First-principles data

Q: What does PBE give for MnCuP (P4/nmm) (+1.2% uniaxial deformation along [100])?
A: The density of electronic states g(E) within roughly 0.2 eV on either side of the Fermi level is 0.288 states/eV per atom, the maximum local spin moment is 2.892 μB, the strain-induced change in total energy is 0.602 meV atom⁻¹ and the uniaxial stress (+ tensile, − compressive) is 1.532 GPa.

Task: estimate the PBEsol result for yttrium niobate (P2₁).
Answer: transverse sound velocity vt of the polycrystalline aggregate 3.696 km s⁻¹ and θD^el 538.4 K

Task: estimate the PBE result for HfGeO4 (Pmn21) (+1.6% biaxial strain in the (001) plane) (remark: doubtful: it includes the strain energy of another functional's geometry).
Answer: strain-induced change in total energy -2.318 meV atom⁻¹

Q: What does LDA give for ScIn₃Cu₄O₈ (C2/m)?
A: The me* is 0.52 m0.

Task: estimate the PBEsol result for orthorhombic CsSnBr3 (Pnma).
Answer: hole effective mass (harmonic mean over directions) 1.098 m0

Q: What does PBE give for TiNbCSi (R3m)?
A: The cell volume per atom is 14 Å^3/atom.

Q: What does PBE give for GaLiCs₂Cl₆ (Fm-3m)?
A: The cell volume per atom is 28 Å^3/atom.

Task: estimate the LDA result for BaCaOSe (P4/mmm) (remark: doubtful).
Answer: hole effective mass (harmonic mean over directions) 1.085 m0

Task: estimate the PET-OMat-S (machine-learned potential) result for AlTa₆SiC₄ (P-6m2).
Answer: C44 175.8 GPa, VRH Poisson's ratio 0.252, vL (polycrystal) 5.769 km s⁻¹, transverse sound velocity vt of the polycrystalline aggregate 3.321 km s⁻¹ and θD^el 464.8 K

Q: What does PBE give for ordered Sc₀.₈In₀.₂N (R-3m) ((0001) in-plane biaxial strain of +0.8%)?
A: The out-of-plane strain normal to (0001) is -0.370 %.

Task: estimate the PBE result for Cd₂Ni₃Mn₃C₂ (P4mm).
Answer: cell volume per atom 12 Å^3/atom

Task: estimate the PBE+D3(BJ) result for ordered VW₀.₅Mo₀.₅S₄ (P-6m2) ((0001) in-plane biaxial strain of -1%).
Answer: cell volume per atom 17 Å^3/atom

Q: What does LDA give for CuIr (P-6m2)?
A: The density of electronic states g(E) within roughly 0.2 eV on either side of the Fermi level is 1.198 states/eV per atom and the average band velocity magnitude at EF is 3.014 10⁵ m/s.

Q: What does SevenNet-l3i5 (machine-learned potential) give for MnCrS₂ (P4/mmm)?
A: The compression modulus is 76 GPa.

Experimentally, Al3Zr2C4 (P63/mmc) has a = 3.34 Å (film, in-plane X-ray diffraction). Experimentally, unstrained Al3Zr2C4 (P63mc) has a density of 4.73 g/cm³ (ceramic).
Task: estimate the PBE result for Al₃Zr₂C₄ (P6₃/mmc) ((11-20) in-plane biaxial strain of -2%).
Answer: lattice parameter a 3.317 angstrom, cell parameter along the c axis 21.84 angstrom, volumetric mass density 4.894 g/cm³, mean NN distance 2.086 angstrom, shortest Zr–neighbor distance in the first coordination shell 2.303 angstrom and longest Zr bond length in the first coordination shell 2.480 angstrom

Q: What does r2SCAN give for MoGeC₂ (P3m1)?
A: The theoretical band gap Eg is 0.0 eV.

Task: estimate the PBE result for HfSnS4 (P-4m2).
Answer: ΔEf -0.9 eV per atom

Experimentally, InTe (Fm-3m) at ambient pressure has a volume of 29.22 Å³/atom (diffraction).
Task: estimate the r2SCAN+D3(BJ) result for rock-salt indium monotelluride (P = 0.5 GPa).
Answer: cell volume per atom 29 Å^3/atom

Q: What does r2SCAN give for ordered Sn₀.₆₂₅Ge₀.₃₇₅ (Cm) (+1% uniaxial deformation along [010])?
A: The density of electronic states g(E) within roughly 0.2 eV on either side of the Fermi level is 0.052 states/eV per atom, the strain-induced change in total energy is 0.691 meV atom⁻¹ and the uniaxial stress (+ tensile, − compressive) is 0.796 GPa.

Task: estimate the PET-OMat-S (machine-learned potential) result for Ni₂HfSi₂ (I4/mmm) (P = 9 GPa).
Answer: cell volume per atom 13 Å^3/atom

Q: What does PBEsol give for Mo2O3S3 (C2/m) (at 7.5 GPa)?
A: The cell volume per atom is 18 Å^3/atom.

Q: What does PBEsol give for VMoHfC₂ (R3m)?
A: The cell volume per atom is 12 Å^3/atom.

In the lab, AlBiO3 (perovskite, R3c) shows a density of 8.201 g/cm³ (from unit-cell volume).
Task: estimate the PBE result for AlBiO₃ (R3m).
Answer: volumetric mass density 8.151 g/cm³, mean NN distance 1.956 angstrom, lattice parameter a 5.424 angstrom, cell parameter along the c axis 6.811 angstrom and average Al-site bond length (6 nearest neighbors) 1.942 angstrom

Q: What does PBE+U give for Nd2Ni2O5 (Pbam)?
A: The cell volume per atom is 12 Å^3/atom.

Task: estimate the PET-OMat-S (machine-learned potential) result for Co₃Mn₃AsP₂ (P-62m).
Answer: ΔEf -0.5 eV per atom

Experimentally, unstrained PbS (Fm-3m) has a volume of 25.91 Å³/atom (150 K, diffraction).
Q: What does PBE give for galena (lead sulfide) (+1.5% uniaxial deformation along [001])?
A: The cell volume per atom is 28 Å^3/atom.

Q: What does PBEsol give for ordered Sn₀.₁₂₅Si₀.₈₇₅ (Cm)?
A: The volumetric mass density is 3.038 g/cm³, the mean NN distance is 2.369 angstrom, the lattice parameter a is 13.05 angstrom, the length of lattice vector b is 3.931 angstrom, the cell parameter along the c axis is 6.824 angstrom and the conventional unit-cell parameter β is 99.91 °.

Q: What does CHGNet 0.3.0 (machine-learned potential) give for tungsten digermanide (I4/mmm) ((100) in-plane biaxial strain of -0.5%)?
A: The cell volume per atom is 15 Å^3/atom.

Q: What does r2SCAN give for Nb₃Sr₂BaO₉ (P4/mmm) ((110) in-plane biaxial strain of +0.8%)?
A: The theoretical band gap Eg is 0.0 eV.

Q: What does PBEsol give for VO2 (Imma) (spins alternating (100) planes)?
A: The magnetic moment per atom is 0.0 μB per atom.

Task: estimate the PBEsol result for Zr₂HfN₃ (C2/m) (C2/m-type order, 44% pairs of dissimilar atoms).
Answer: ΔEf -2.0 eV per atom

Q: What does r2SCAN give for YGaIn₂N₄ (Pm) (P = 1.5 GPa)?
A: The hole effective mass (harmonic mean over directions) is 1.884 m0.